Computed values

According to PBEsol+D3(BJ), BrClLi6O2 (space group No. 123) has a lowest optical phonon frequency at Γ (imaginary shown as negative) of 124.6 cm-1. According to PBE+D3, a nanosheet of Al2SSe (isotropic in-plane strain of -1.5%) has an energy difference ΔE with respect to the unstrained lattice of 4.309 meV atom⁻¹ and an avg. in-plane σ2D (tension > 0) of -1.581 N/m. According to PET-OMat-S (machine-learned potential), BiBrO4SbY (space group No. 139) ((001) plane strained biaxially by +1.5%) has a cell volume per atom of 18 A^3/atom. At the rev-vdW-DF2 level, BSb (space group No. 194) shows a calculated density of 4.733 g/cm^3, an average nearest-neighbor distance ⟨dNN⟩ of 2.157 angstrom, a length of lattice vector a of 3.737 angstrom and an average nearest-neighbor distance at the 3-coordinate Sb site of 2.157 angstrom. At the DFT-PBEsol level, CoCuLa2Sb4 (space group No. 115) ((001) plane strained biaxially by +1.5%) (remark: doubtful) shows a maximum local spin moment of 0.525 μ_B. At the SevenNet-l3i5 (machine-learned potential) level, Ge3PdPt3Si (space group No. 6) ((010) plane strained biaxially by -1.6%) shows an energy difference ΔE with respect to the unstrained lattice of 2.739 meV atom⁻¹ and an average in-plane stress (tensile positive) of -1.635 GPa. According to DFT-PBE, Cu2Ga2S3Se (space group No. 7) (remark: doubtful: it includes the strain energy of another functional's geometry) has a ΔEf of -0.5 eV atom⁻¹. According to EAM (force field), Au3Co2 (space group No. 166) has a VRH shear modulus G of 43.94 GPa, an isotropic Young's modulus in the Voigt–Reuss–Hill (VRH) scheme of 121.7 GPa, a stiffness matrix element C11 of 250.8 GPa, a stiffness matrix element C12 of 148.8 GPa, a stiffness matrix element C13 of 133.2 GPa and a stiffness matrix element C33 of 254.2 GPa. According to DFT-PBEsol, Cu2GaMnSe4 (space group No. 82) ((001) plane strained biaxially by +0.8%) has a net spin moment of 0.5 μB/atom. According to DFT-PBEsol, AsGaPTl (space group No. 156) (uniaxial strain ∥ [0001]: -1%) has an energy difference ΔE with respect to the unstrained lattice of 0.978 meV atom⁻¹ and a uniaxial normal stress (compression negative) of -1.169 GPa. According to DFT-r2SCAN, O2Ti-B (pressurized to 6 GPa) has a cell volume per atom of 12 A^3/atom. As measured, O2Ti (P42/mnm) at ambient pressure has a volume of 10.38 Å³/atom (diffraction). At the DFT-r2SCAN level, Li13Sn5 (space group No. 164) (pressurized to 9 GPa) shows an average DOS within approximately ±0.4 eV of the Fermi level of 0.155 states/eV per atom. According to DFT (LDA), AlCa2Sb (space group No. 38) has a polycrystalline shear wave velocity of 2.797 km s⁻¹ and a Debye temperature ΘD from the average sound velocity of 308.8 K. At the DFT-PBE level, HfO8Ti2Zr (space group No. 6) (under +4.5% shear between [100] and [010]) shows a calculated band gap of 3.4 eV. At the optB88-vdW level, cubic perovskite PbSnO3 (space group Pm-3m) shows a calculated band gap of 0.6 eV. Experiment gives PbSnO3 (Fd-3m) a band gap of 2.8 eV (powder, UV-vis diffuse reflectance). At the DFT-PBE level, AlInO3 (space group No. 155) ((0001) plane strained biaxially by +1%) shows a calculated smallest valence-to-conduction band gap at the same k-point of 2.724 eV. According to DFT-PBEsol, AgLaSb2 (space group No. 129) ((100) plane strained biaxially by -1.2%) has a cell volume per atom of 25 A^3/atom. According to MACE-MPA-0 (machine-learned potential), CsI3Pb (space group No. 221) has a cell volume per atom of 53 A^3/atom. In the lab, CsI3Pb (Pnma) shows a volume of 44.51 Å³/atom (295 K, diffraction). At the DFT-HSE06 level, AlInSb2 (space group No. 115) ((001) plane strained biaxially by -1.5%) shows a calculated band gap of 1.4 eV. According to PBE0@PBE, Ge2HfO8Si (space group No. 6) (in the HfSn2SiO8 lattice) has a calculated band gap of 3.1 eV. According to DFT-r2SCAN, As2In3Sb (space group No. 1) ((010) plane strained biaxially by +2.25%) has a cell volume per atom of 32 A^3/atom. At the DFT-HSE06 level, CuLaOS (space group No. 129) ((001) plane strained biaxially by +2%) shows a calculated smallest valence-to-conduction band gap at the same k-point of 2.853 eV. In experiments on unstrained CuLaOS (P4/nmm), the band gap is 3.1 eV. According to PET-OMAD-S (machine-learned potential), C4Ge3PbSi6 (space group No. 160) has a ΔEf of 0.1 eV atom⁻¹. At the DFT-PBEsol level, N8NbZr7 (space group No. 12) shows a calculated density of 7.536 g/cm^3, an average nearest-neighbor distance ⟨dNN⟩ of 2.253 angstrom, a length of lattice vector a of 10.13 angstrom, a b of 4.532 angstrom, a cell parameter along the c axis of 9.061 angstrom and a β (conventional cell) of 116.6 °. At the WC level, In3SbP2 (space group I-4m2) (-1.5% biaxial strain in the (110) plane, other dimensions held) (remark: without LO-TO splitting) shows a top zone-centre optical mode of 313 cm-1. In the lab, In3SbP2 (alloy, F-43m) shows a highest zone-centre phonon of 295 cm⁻¹ (film, room-temperature Raman scattering). According to DFT-PBEsol, orthorhombic perovskite BaO3Ti ((010) plane strained biaxially by +2%) has a length of lattice vector a of 4.041 angstrom, a b of 5.639 angstrom, a cell parameter along the c axis of 5.819 angstrom, a calculated density of 5.841 g/cm^3, an average nearest-neighbor distance ⟨dNN⟩ of 2.077 angstrom and a minimum distance from O to its nearest neighbors of 1.850 angstrom. Measurements on BaO3Ti (Amm2) find a = 3.99, b = 5.669, c = 5.682 Å (diffraction, on the paper's own axes). Measurements on unstrained BaO3Ti (tetragonal, P4mm) find a density of 6.02 g/cm³ (calculated from crystal structure). According to DFT (LDA), AgAuSn3 (space group No. 5) has an average DOS within approximately ±0.2 eV of the Fermi level of 0.379 states/eV per atom. At the BLYP+U level, AsLi2O6Ta (space group No. 83) shows a calculated band gap of 0.4 eV. At the DFT-PBE level, CoNi3Si4Ti4 (space group No. 6) shows a ΔEf of -0.8 eV atom⁻¹. According to rev-vdW-DF2, Sn7ZnO8 (space group Cm) (+2% uniaxial strain along [100], other dimensions held) has a calculated smallest valence-to-conduction band gap at the same k-point of 0.548 eV. At the PBE+D3(BJ) level, Sr3Co2O5Cl2 (space group I4/mmm) (+0.75% uniaxial strain along [110]) shows a length of lattice vector a of 3.853 angstrom, a cell parameter along the c axis of 24.00 angstrom, a calculated density of 4.957 g/cm^3, an average nearest-neighbor distance ⟨dNN⟩ of 2.248 angstrom, a minimum distance from Co to its nearest neighbors of 1.833 angstrom and a maximum first-shell Co–neighbour separation r_max of 1.942 angstrom. When unstrained Sr3Co2O5Cl2 (I4/mmm) is measured, a = 3.891, c = 23.875 Å (diffraction). At the DFT-PBEsol level, ZrNb4C2N3 (space group R3m) (+1.6% biaxial strain in the (0001) plane, other dimensions held) shows an average nearest-neighbor distance ⟨dNN⟩ of 2.224 angstrom, a minimum distance from Nb to its nearest neighbors of 2.197 angstrom and a maximum first-shell Nb–neighbour separation r_max of 2.287 angstrom.